DFT results

crystal  symmetry  case  method  remark  result  measured
Pb2HgZn3Te6 (lead mercury zinc telluride)  P3m1, trigonal  -  MS0  doubtful: it includes the strain energy of another functional's geometry  formation energy per atom -0.29 eV atom⁻¹  -
hexagonal La2O3  P-3m1  -  DFT-r2SCAN  -  V/N 16.4 Å³ per atom  La2O3 (Ia-3): volume 18.62 Å³/atom (diffraction)
Hf2VN3 (hafnium vanadium nitride)  Immm, orthorhombic  -  PET-OMat-S (machine-learned potential)  -  lowest Γ-point phonon frequency excluding acoustic modes (imaginary reported as negative) 45.47 cm⁻¹  -
Cs2AuSb (cesium gold antimonide)  Cmcm, orthorhombic  -  PET-OMat-S (machine-learned potential)  -  V/N 43.8 Å³ per atom  -
MnPd2In  Fm-3m  +1.5% biaxial strain in the (001) plane  MACE-MPA-0 (machine-learned potential)  without LO-TO splitting  highest phonon wavenumber at q = 0 (without LO–TO splitting) 162 cm⁻¹  -
Hf-W-In compound HfWIn4  F-43m, cubic  -  DFT (LDA)  -  V/N 19.9 Å³ per atom  -
At1 Ba2 K1 O6  R-3, rhombohedral  -  DFT-PBEsol  without LO-TO splitting  highest phonon wavenumber at q = 0 (without LO–TO splitting) 641 cm⁻¹  -
LaRuIrGa2  I-4m2  -  PET-OMat-S (machine-learned potential)  without LO-TO splitting  highest phonon wavenumber at q = 0 (without LO–TO splitting) 254 cm⁻¹  -
Nb-Mo-V compound Nb3MoV8  P-4m2, tetragonal  -  DFT-PBEsol  -  V/N 14.5 Å³ per atom  -
Tl2ICl  Amm2  -0.5% biaxial strain in the (001) plane  DFT (LDA)  -  V/N 31.3 Å³ per atom  -
Ti-Pd-Zn compound TiPdZn2  Imm2, orthorhombic  -  DFT-r2SCAN  -  lattice parameter a 4.334 angstrom; b 4.336 angstrom; unit-cell parameter c 6.165 angstrom; density 8.171 g/cc; ⟨dNN⟩ 2.659 angstrom; average bond length from Ti to its 8 closest atoms 2.660 angstrom  -
Mn2ReFeB4 (manganese rhenium iron boride)  Pm, monoclinic  -  BEEF-vdW  -  formation energy per atom -0.39 eV atom⁻¹  -
L12 PtNi3  -  ε_biax = +2% in the (110) plane  MGGAC  -  total magnetic moment per atom 0.73 Bohr magnetons per atom  unstrained PtNi3 (Cu3Au type, Pm-3m): saturation moment per atom 0.415 μB (0 K, ordered state)
Au6 Cs2 S1 Se3  Cm, monoclinic  -  RS-DDH  -  theoretical lowest direct band-gap energy E_dir 2.575 eV  -
Ti-W-Ni compound Ti2WNi  Fm-3m, cubic  -  DFT-PBEsol  -  V/N 14.2 Å³ per atom  -
SnGeSTe  Pm  +1% biaxial strain in the (100) plane, other dimensions held  DFT-PBEsol  -  ⟨dNN⟩ 2.681 angstrom; minimum first-shell distance around Sn 2.695 angstrom; largest Sn–ligand distance in the first coordination shell 3.248 angstrom  -